GGA-PBEsol predicts that AlB2-type ScB2 ((10-10) in-plane biaxial strain of +0.8%) has a theoretical energy band gap of 0.00 eV. In the lab, unstrained ScB2 (P6/mmm) shows a band gap of 0 eV (a metal, no gap).
GGA-PBEsol predicts that zinc-blende BP (F-43m) has a theoretical energy band gap of 1.12 eV. In experiments on it, the band gap is 2.0 eV (300 K).
GGA-PBEsol gives CrB-type NiB (at p = 6 GPa) a theoretical energy band gap of 0.00 eV. When NiB (Cmcm) at ambient pressure is measured, the band gap is 0 eV (metallic, no gap).
HSE06@PBE gives B1 NaH a theoretical energy band gap of 4.87 eV.